First-principles data

orthorhombic Cs2FeNiS4 [Fddd, orthorhombic] was studied in r2SCAN+rVV10, where its theoretical least direct gap equals 0.69 eV.
rhombohedral F6MgRb4 [R-3c, rhombohedral] was studied in HSE06, where its theoretical least direct gap equals 7.72 eV and its theoretical band gap with spin-orbit coupling equals 7.71 eV.
Within HSE06, monoclinic Li2NpS6Y2 [C2/m, monoclinic] is found to have a theoretical least direct gap of 2.94 eV.
Within HSE06, monoclinic CaNpO6Sr2 [P2_1/c, monoclinic] is found to have a theoretical least direct gap of 4.36 eV.
Within GW (G0W0 from r2SCAN), beta-GaSe [P63/mmc] is found to have a theoretical least direct gap of 2.22 eV, a quasiparticle weight at valence top of 0.78, a quasiparticle weight at conduction bottom of 0.80, a theoretical band gap with spin-orbit coupling of 2.19 eV and a theoretical least direct gap with spin-orbit coupling of 2.19 eV. Measurements on it find a smallest direct gap of 1.97 eV (powder, diffuse reflectance) and a band gap of 2.0 eV.
triclinic Fe2O24P6TiV3 [P1, triclinic] was studied in r2SCAN+U, where its theoretical least direct gap equals 0.32 eV.
monoclinic Br8LiNpSn2 [P2/m, monoclinic] was studied in HSE06, where its theoretical least direct gap equals 3.22 eV.
rhombohedral Ac2CoNiO6 [R-3, rhombohedral] was studied in HSE06, where its theoretical least direct gap equals 1.76 eV and its theoretical band gap with spin-orbit coupling equals 0.76 eV.
triclinic Bi2La4O9 [P1, triclinic] was studied in HSE06, where its theoretical least direct gap equals 3.82 eV, its theoretical band gap with spin-orbit coupling equals 3.47 eV and its theoretical least direct gap with spin-orbit coupling equals 3.68 eV.
orthorhombic LaN4Na2Tc [Pmn2_1, orthorhombic] was studied in r2SCAN, where its theoretical least direct gap equals 2.39 eV.
Tl2BiAuCl6 [P1] was studied in HSE06, where its theoretical least direct gap equals 3.14 eV, its theoretical band gap with spin-orbit coupling equals 2.94 eV and its theoretical least direct gap with spin-orbit coupling equals 2.94 eV.
tetragonal Cr2LaO8Y [I-4m2, tetragonal] was studied in HSE06, where its theoretical least direct gap equals 2.20 eV.
monoclinic Co3O16P4Sb [Pm, monoclinic] was studied in HSE06, where its theoretical least direct gap equals 1.93 eV and its theoretical band gap with spin-orbit coupling equals 1.90 eV.
monoclinic AlCs6Sb3 [P2_1/m, monoclinic] was studied in HSE06, where its theoretical least direct gap equals 1.42 eV, its theoretical band gap with spin-orbit coupling equals 1.21 eV and its theoretical least direct gap with spin-orbit coupling equals 1.36 eV.
triclinic C20H32O2Si4 [P-1, triclinic] was studied in HSE06, where its theoretical least direct gap equals 4.92 eV and its theoretical band gap with spin-orbit coupling equals 4.89 eV.
Within HSE06, orthorhombic Ag2BaNb2O7 [Imm2, orthorhombic] is found to have a theoretical least direct gap of 2.92 eV and a theoretical band gap with spin-orbit coupling of 2.87 eV.
Within r2SCAN, AgPtInO4 [Imma] is found to have a theoretical least direct gap of 1.18 eV and a theoretical band gap with spin-orbit coupling of 0.95 eV.
Within HSE06, monoclinic H7IrNa2 [C2/c, monoclinic] is found to have a theoretical least direct gap of 4.94 eV, a theoretical band gap with spin-orbit coupling of 4.58 eV and a theoretical least direct gap with spin-orbit coupling of 4.79 eV.
Sr6AsP2Cl3 [C2/m] was studied in HSE06, where its theoretical least direct gap equals 2.28 eV and its theoretical band gap with spin-orbit coupling equals 2.06 eV.
orthorhombic B3Eu2Na3O9 [Amm2, orthorhombic] was studied in HSE06, where its theoretical least direct gap equals 3.14 eV.
monoclinic C13H11BrN2O3S [P2_1, monoclinic] was studied in HSE06, where its theoretical least direct gap equals 2.95 eV and its theoretical band gap with spin-orbit coupling equals 2.95 eV.
Within HSE06, orthorhombic Br2H2HgSe [Cmc2_1, orthorhombic] is found to have a theoretical least direct gap of 3.10 eV, a theoretical band gap with spin-orbit coupling of 2.85 eV and a theoretical least direct gap with spin-orbit coupling of 2.98 eV.
SrBSe3 [P21/c] was studied in HSE06, where its theoretical least direct gap equals 1.97 eV and its theoretical band gap with spin-orbit coupling equals 1.96 eV.
Within HSE06, monoclinic Br7CsPb2Rb2 [C2/m, monoclinic] is found to have a theoretical least direct gap of 2.60 eV, a theoretical band gap with spin-orbit coupling of 1.62 eV and a theoretical least direct gap with spin-orbit coupling of 1.62 eV.
lacroixite (AlFNaO4P) was studied in GW (G0W0 from r2SCAN), where its theoretical least direct gap equals 9.72 eV, its quasiparticle weight at valence top equals 0.83 and its quasiparticle weight at conduction bottom equals 0.88.
tetragonal magnesium thiogallate [I-42m, tetragonal] was studied in HSE06, where its theoretical least direct gap equals 3.24 eV and its theoretical band gap with spin-orbit coupling equals 3.22 eV.
RbCuNpS3 [Cmcm] was studied in HSE06, where its theoretical least direct gap equals 2.02 eV.
Within HSE06, monoclinic K2Se3Si [C2/m, monoclinic] is found to have a theoretical least direct gap of 2.90 eV and a theoretical band gap with spin-orbit coupling of 2.76 eV.
monoclinic ClInS4Sb2 [C2/m, monoclinic] was studied in HSE06, where its theoretical least direct gap equals 2.25 eV, its theoretical band gap with spin-orbit coupling equals 2.14 eV and its theoretical least direct gap with spin-orbit coupling equals 2.19 eV. Experimentally, ClInS4Sb2 (C2/m) has a band gap of 1.8 eV (UV-vis diffuse reflectance).
monoclinic Ba2(H2PO3)2(C2O4) [C2/c, monoclinic] was studied in HSE06, where its theoretical least direct gap equals 5.48 eV and its theoretical band gap with spin-orbit coupling equals 5.42 eV.
Within HSE06, SrTcO4F [C2/m] is found to have a theoretical least direct gap of 4.71 eV and a theoretical band gap with spin-orbit coupling of 4.65 eV.
monoclinic K2LiMnO4 [C2/m, monoclinic] was studied in HSE06, where its theoretical least direct gap equals 3.66 eV.